Simulation summary

[r²SCAN] Pb3ZrTi2O9 (lead zirconium titanium oxide) in Pmm2, -2% biaxial strain parallel to (100): lattice constant a = 4.040 Å, lattice constant b = 11.59 Å, lattice constant c = 4.235 Å, density = 7.974 g/cm³, mean distance to the nearest neighbour = 2.021 Å, shortest distance from Pb to its first shell of neighbours = 2.472 Å
[LDA] Sc2Ge2S5 in P-3m1: hole mass (harmonic mean over directions) = 0.610 m_e
[PET-OMAD-S (machine-learned potential)] Na2CaSnO4 (sodium calcium tin oxide) in C2/m, +1.6% biaxial strain parallel to (010): volume = 13.1 Å³/atom
[LDA] GeSi5 in P31m, fixed SnSi5 cell: calculated band gap = 0.40 eV
[GGA-PBEsol] wurtzite AlN in P63mc, +0.75% strain applied along the [11-20] axis (remark: without LO-TO splitting): top optical phonon = 713 cm-1; vs lab value: AlN (F-43m): highest zone-centre phonon = 646 cm⁻¹ (film, infrared spectroscopic ellipsometry)
[GGA-PBE] NiO (nickel oxide) in I-4m2 (remark: not the ground state): density of states within about 0.4 eV of the Fermi level = 0.988 states/eV per atom, largest spin moment on one atom = 1.149 μB; vs lab value: NiO (Fm-3m): ordered moment = 1.81 μB (single crystal, for Ni, spin moment gS, neutron diffraction)
[rSCAN] ordered Ni2Hf0.5Zr0.5Si2 in Cmmm, -1% strain applied along the [010] axis: density of states within about 0.2 eV of the Fermi level = 0.476 states/eV per atom
[GGA-PBEsol] Y-Sn compound YSn3 in Fm-3m, under 3 GPa: lattice constant a = 7.411 Å, density = 7.261 g/cm³, mean distance to the nearest neighbour = 3.209 Å, shortest distance from Sn to its first shell of neighbours = 3.209 Å, longest distance from Sn to its first shell of neighbours = 3.209 Å, change in volume = -4.476 %
[GGA-PBEsol] delta3-MoN, +1% biaxial strain parallel to (0001): strain normal to the (0001) plane = -0.601 %
[MS2] NbP (niobium phosphide) in I41md, +2% biaxial strain parallel to (001): volume = 16.2 Å³/atom
[GGA-PBE] Ta-W-Mo compound TaW3Mo3 in Cm: shortest distance from Mo to its first shell of neighbours = 2.720 Å, longest distance from Mo to its first shell of neighbours = 3.242 Å
[LDA] TaSnS2Se2, sheet, +0.8% biaxial strain in its plane (remark: doubtful): work function = 5.48 eV
[GGA-PBE] GaAlNP in Pmm2, +1% biaxial strain parallel to (010): lattice constant a = 3.547 Å, lattice constant b = 3.548 Å, lattice constant c = 5.000 Å, density = 3.740 g/cm³, mean distance to the nearest neighbour = 2.098 Å, shortest distance from N to its first shell of neighbours = 1.996 Å
[MACE-MPA-0 (machine-learned potential)] beta-GeTe: volume = 27.1 Å³/atom; vs lab value: volume = 26.81 Å³/atom (diffraction)
[B3LYP] HgSiNAs in P3m1: calculated band gap = 0.77 eV
[MACE-MPA-0 (machine-learned potential)] Co-Au-Pb compound CoAuPb4 in I422: shear modulus (Hill average) = 13.92 GPa, Young's modulus (Hill average) = 38.79 GPa, elastic constant C11 = 81.89 GPa, elastic constant C12 = 50.71 GPa, elastic constant C13 = 47.83 GPa, elastic constant C33 = 87.52 GPa
[MACE-MPA-0 (machine-learned potential)] MnSnTe3 (manganese tin telluride) in R3 (remark: doubtful: it relaxed to a cell whose proportions differ from the given one's by over 8%): elastic constant C44 = 10.81 GPa, Poisson's ratio (Hill average) = 0.285, longitudinal speed of sound in a polycrystal = 2.508 km/s, transverse speed of sound in a polycrystal = 1.375 km/s, elastic Debye temperature = 145.9 K
[GGA-PBEsol] beta-Nb2N: density of states within about 0.2 eV of the Fermi level = 0.392 states/eV per atom
[PET-OMAD-S (machine-learned potential)] ordered Hg0.75Zn0.25Se in P3m1 (remark: without LO-TO splitting): top optical phonon = 212 cm-1
[GGA-PBE] Sr3Ni2O5 (strontium nickel oxide) in Immm: volume = 13.9 Å³/atom
[LDA] LiTiO2 (lithium titanium oxide) in R3m: density of states within about 0.2 eV of the Fermi level = 0.394 states/eV per atom, mean Fermi velocity = 3.868 10⁵ m/s
[LDA] MoF (molybdenum fluoride) in Fm-3m, under 10 GPa: volume = 11.5 Å³/atom
[HSE06@PBE] Cs2CdSe2O6 in R-3m, fixed Rb2CdSe2O6 cell: calculated band gap = 5.41 eV
[GGA-PBE] BaAl2HfO6 (barium aluminum hafnium oxide) in R32: volume = 11.2 Å³/atom